Simulation summary

Within AM05, BaCrSO (space group P21/m) is found to have a net magnetic moment of 0.0 μB/atom.
Within r²SCAN+SOC, HfTi2Li3 (space group P4/mmm) is found to have a net magnetic moment of 0.3 μB/atom.
Within HSE03, AlCo2Ni (space group P4/mmm, tetragonal) (-2% uniaxial deformation along [110]) is found to have a net magnetic moment of 0.9 μB/atom.
Within HSE03, L21 Co2FeGa ((001) plane strained biaxially by +2.4%) is found to have a net magnetic moment of 1.6 μB/atom. As measured, unstrained Co2FeGa (Fm-3m) has a saturation moment per atom of 1.29 μB (at 4.2 or 5 K).
FeGeRhRu (space group F-43m, cubic) was studied in vdW-DF2, where its net magnetic moment equals 1.1 μB/atom.
CrCo2In (space group Fm-3m) was studied in PBEsol+SOC, where its net magnetic moment equals 0.8 μB/atom. When CrCo2In (Fm-3m) is measured, the saturation moment per atom is 0.295 μB (L2_1, 5 K).
Within HISS, CoIrSc2 (space group Fm-3m, cubic) is found to have a net magnetic moment of 0.1 μB/atom.
L21 Co2GaTa ((001) plane strained biaxially by -2.4%) was studied in DFT-r2SCAN, where its net magnetic moment equals 0.5 μB/atom.
Within WC, CoCrFeSi (space group F-43m, cubic) (remark: doubtful) is found to have a net magnetic moment of 0.6 μB/atom. Experiment gives CoCrFeSi (alloy, Fm-3m) a saturation moment per atom of 0.705 μB (saturation magnetization).
Mn3Te4Zn (space group R3m, rhombohedral) was studied in optPBE-vdW (remark: not the ground state), where its net magnetic moment equals 1.9 μB/atom.
DyRu2P2 (space group I4/mmm) was studied in DFT-HSE06, where its net magnetic moment equals 1.0 μB/atom.
Within r²SCAN+rVV10, IrMnNbNi (space group Pmmm, orthorhombic) is found to have a net magnetic moment of 0.7 μB/atom.
Within TPSS, Al3Co2Ir (space group P4/mmm, tetragonal) is found to have a net magnetic moment of 0.1 μB/atom.
AgC8CuN8Ni2 (space group Amm2, orthorhombic) was studied in rVV10, where its net magnetic moment equals 0.0 μB/atom.
Within WC, MnRuZn4 (space group P4/mmm, tetragonal) is found to have a net magnetic moment of 0.4 μB/atom.
Within DFT-HSE06, AlNi2Pd (space group P4/mmm, tetragonal) is found to have a net magnetic moment of 0.3 μB/atom.